DFT results

GGA-PBEsol run on ordered In0.6Al0.4As (R3m), pressurized to 1 GPa finished: volume per atom = 25.6 A^3/atom
r²SCAN run on Sc4CS3 (Cmmm) finished: volume per atom = 16.5 A^3/atom
GGA-PBEsol run on Sc6AsPS4 (C2/m) finished: volume per atom = 17.7 A^3/atom
SCAN+rVV10 run on WNb (P21/m) finished: volume per atom = 16.5 A^3/atom
MACE-MPA-0 (machine-learned potential) run on ordered ZnGeP0.5As1.5 (C2) finished: volume per atom = 22.6 A^3/atom
GGA-PBEsol run on La2PdSi3 (Pmm2), +2% isotropic strain within the (001) plane finished: volume per atom = 21.8 A^3/atom
HSE run on β-CoGa, -1% strain applied along the [001] axis finished: volume per atom = 11.4 A^3/atom; vs lab value: unstrained CoGa (Pm-3m): volume = 11.98 Å³/atom (diffraction)
SG4 run on rock-salt lead telluride (Fm-3m), +2.4% strain applied along the [111] axis finished: volume per atom = 33.4 A^3/atom; vs lab value: unstrained PbTe (Fm-3m): volume = 33.60 Å³/atom (diffraction)
GGA-PBEsol run on AgCu2Sn2 (P-6m2) finished: volume per atom = 19.0 A^3/atom
MS-B86bl run on Nb2CuC (P63/mmc) finished: volume per atom = 13.9 A^3/atom
LDA run on Ti2TaIr (P42/mmc) finished: volume per atom = 15.4 A^3/atom
r²SCAN run on Sc3AlO (Pm-3m) finished: volume per atom = 16.7 A^3/atom
MS1 run on SrCu2 (I41/amd) finished: volume per atom = 22.1 A^3/atom
PET-OMat-S (machine-learned potential) run on ordered Sn0.5Ge0.25Si0.25 (Pmm2), -0.75% isotropic strain within the (001) plane finished: volume per atom = 28.6 A^3/atom
r²SCAN run on rhodium diarsenide (P21/c) finished: volume per atom = 17.5 A^3/atom
BLYP run on Hf2AlSiGe (Imm2) finished: volume per atom = 18.3 A^3/atom
HSE run on ordered ZrIn0.5Al0.5 (P4/mmm), +1% isotropic strain within the (100) plane finished: volume per atom = 20.8 A^3/atom
GGA-PBEsol run on Zn4Pt2GaSi (P-6m2) finished: volume per atom = 15.1 A^3/atom
GGA-PBEsol run on scheelite lutetium niobate (I41/a), +0.5% isotropic strain within the (001) plane finished: volume per atom = 11.8 A^3/atom
LAK run on Al4NP2As (P-4m2) finished: volume per atom = 18.2 A^3/atom
r²SCAN run on LaRhAs (I41md) finished: volume per atom = 22.0 A^3/atom; vs lab value: volume = 21.84 Å³/atom (diffraction)
r²SCAN run on Ba2Ag2SeTeH2 (P4mm) finished: volume per atom = 23.6 A^3/atom
PET-OMat-S (machine-learned potential) run on BaCoF6 (R-3m) finished: volume per atom = 14.3 A^3/atom
r²SCAN run on Ag2In (Immm) finished: volume per atom = 19.0 A^3/atom
MACE-MPA-0 (machine-learned potential) run on PdZn2 (Fm-3m) finished: volume per atom = 17.7 A^3/atom
r2SCAN+SOC run on BaPt2P4 (Immm) finished: volume per atom = 19.8 A^3/atom
r²SCAN run on ordered Sc3Si0.5Ge0.5C (Fm-3m) finished: volume per atom = 17.3 A^3/atom
HSE run on Sc3InGa2N6 (Pmmm) finished: volume per atom = 11.0 A^3/atom
HSE run on trimanganese silicide (P63/mmc) (remark: not the ground state; doubtful) finished: volume per atom = 15.2 A^3/atom; vs lab value: Mn3Si (Fm-3m): volume = 11.67 Å³/atom (diffraction)
PET-OMat-S (machine-learned potential) run on ordered FeSn1.5Si0.5 (I4mm) finished: volume per atom = 18.1 A^3/atom
B1WC run on ordered In0.25Al0.25Ga0.5P (Pmm2) finished: volume per atom = 21.2 A^3/atom
GGA-PBEsol run on HfNbW2C4 (Cmmm) finished: volume per atom = 10.8 A^3/atom